Computed values

GGA-PBEsol run on CaO2 in I4_1/amd, #141 (remark: doubtful) finished: electronic density of states near the Fermi level (within about 0.2 eV) = 0.283 states/eV per atom
GGA-PBEsol run on SnS2 in Fd-3m, #227 (remark: without LO-TO splitting) finished: highest Γ-point phonon frequency = 315 cm-1; vs experimental value: SnS2 (P-3m1): highest zone-centre phonon 339 cm⁻¹ (single crystal, room-temperature far-infrared reflectivity)
r2SCAN meta-GGA run on Au8SeF6 in R-3 (remark: without LO-TO splitting) finished: highest Γ-point phonon frequency = 290 cm-1
PET-OMAD-S (machine-learned potential) run on wurtzite AlAs finished: transverse sound velocity v_t of the polycrystalline aggregate = 3.091 km/s, Debye temperature (elastic) = 361.3 K; vs experimental value: AlAs (sphalerite, F-43m): Debye temperature 417 K
PET-OMAD-S (machine-learned potential) run on W3Zn2CdGa6 in Fmmm, #69 finished: incompressibility = 153 GPa
GGA-PBEsol run on AuCu4 in I4/m, #87 (remark: without LO-TO splitting) finished: highest Γ-point phonon frequency = 216 cm-1
r2SCAN+D4 run on SrZn2Cl4F2 in C2/m finished: calculated E_g = 4.70 eV
GGA-PBEsol run on Zn5Se3STe in Cm, #8 finished: D_calc = 5.292 g cm⁻³, average nearest-neighbor distance ⟨d_NN⟩ = 2.410 Å, a-axis length = 20.82 Å, cell length b = 4.008 Å, unit cell dimension c = 5.652 Å, β (conventional cell) = 105.7 °